| Formula | Symmetry | Case | Functional | Result | observed |
|---|---|---|---|---|---|
| Cu3Co | Pmmm, No. 47 | ε_biax = +1% in the (001) plane | MEAM (force field) | E(ε) − E(0) 1.886 meV/atom; average in-plane stress (tensile positive) 2.626 GPa | - |
| 4H-tin(IV) sulfide | - | - | rev-vdW-DF2 | a 3.685 Å; unit-cell edge length c 11.76 Å; D_calc 4.390 g/cm³; average nearest-neighbour interatomic distance 2.594 Å | a = 3.645 Å (4H); SnS2 (P-3m1): density = 4.5 g/cm³ (288 to 298 K) |
| indium monosulfide (InS) | P63/mmc, No. 194 | - | PBE+D3(BJ) | modulus of rigidity (Hill average) 16.29 GPa; Young's modulus (Voigt–Reuss–Hill average) 41.37 GPa; C11 74.15 GPa; C12 24.75 GPa; C13 13.41 GPa | - |
| Fe3Co2 | C2/m | +2% biaxial strain in the (010) plane | PET-OMat-S (machine-learned potential) | E(ε) − E(0) 6.729 meV/atom; average in-plane stress (tensile positive) 4.604 GPa | - |
| Sn2Cu5Ag | Pm, No. 6 | - | PET-MAD-S 1.6 (machine-learned potential) | formation energy from the elements 0.07 eV/atom | - |
| AlB6N6As | Fmm2, No. 42 | - | DFT (LDA) | N(E) within ~0.4 eV of E_F 0.072 states/eV per atom | - |
| lanthanum copper oxyselenide (LaCuOSe) | P4/nmm, No. 129 | ε_biax = -1% in the (110) plane | PET-MAD-S 1.6 (machine-learned potential) | V/N 17.9 Å³/atom | unstrained LaCuOSe (P4/nmm): volume = 18.19 Å³/atom (diffraction) |
| ordered Sc0.5In0.5N | R-3m, No. 166 | - | DFT (PBE) | electron effective mass m* 0.41 mₑ | - |
| InBSb2 | P3m1 | - | PET-OMat-S (machine-learned potential) | incompressibility 45 GPa | - |
| TaNbAl6 | C2/m | - | MS2 | theoretical band gap 0.00 eV | - |
| Ba2ZrTiO6 | P4/mmm | - | HSEsol | theoretical direct band gap 3.256 eV | - |
| AlBAs2 | P3m1, No. 156 | keeping the GaBAs2 lattice | HSE03 | theoretical band gap 0.69 eV | - |
| manganese iodide (MnI2) | - | 2D sheet, keeping the MgI2 lattice | hybrid DFT (HSE06) | magnetic moment per atom 1.67 μ_B/atom | - |
| sodium ferrate(V) (Na3FeO4) | Pmn21, No. 31 | ε_biax = +0.8% in the (001) plane | MACE-MPA-0 (machine-learned potential) | V/N 13.4 Å³/atom | - |
| CuAu-ordered GaAs0.5Sb0.5 | - | uniaxial strain ∥ [001]: +1% | DFT (PBE) | theoretical band gap 0.00 eV | unstrained GaAs0.5Sb0.5 (alloy, F-43m): band gap = 0.81 eV |
| GeBiSbS4 | R3m, No. 160 | ε_biax = -1% in the (0001) plane | rev-vdW-DF2 | V/N 23.6 Å³/atom | - |
| TlNaO | P63mc, No. 186 | ε_biax = -0.5% in the (0001) plane | PBE0@PBE | theoretical band gap 2.41 eV | - |
| PdPtFe2 | P4/mmm, No. 123 | - | MACE-MPA-0 (machine-learned potential) | incompressibility 186 GPa | - |
| hexagonal lanthanum oxysulfide | - | ε_biax = +1.5% in the (0001) plane | DFT (PBE) | lowest zone-center optical phonon frequency (negative if imaginary) 98.20 1/cm; one-third of the trace of the high-frequency dielectric tensor 5.200 | unstrained La2O2S (P-3m1): electronic permittivity = 4.67 |
| Co3Ag3Sn2 | Pmm2 | -2% biaxial strain in the (100) plane | DFT (PBE) | V/N 16.1 Å³/atom | - |
| Cu2O | Pn-3m | +2.25% shear strain between [001] and [110] | revPBE | theoretical direct band gap 0.358 eV | unstrained Cu2O (cubic, Pn-3m): band gap = 2.17 eV (298 K) |
| Mn3Ni3Sn2 | Amm2 | -1.2% biaxial strain in the (001) plane | SevenNet-l3i5 (machine-learned potential) | E(ε) − E(0) 2.109 meV/atom; average in-plane stress (tensile positive) -2.054 GPa | - |
| ordered WS0.25Se1.75 | P3m1, No. 156 | uniaxial strain ∥ [1-100]: +2.4% | HSE06@PBE | theoretical band gap 1.12 eV | - |
| MoHfSi2C4 | P3m1, No. 156 | -3% biaxial strain parallel to (0001), zero out-of-plane strain | PET-OMat-S (machine-learned potential) | E(ε) − E(0) 31.57 meV/atom; average in-plane stress (tensile positive) -14.36 GPa | - |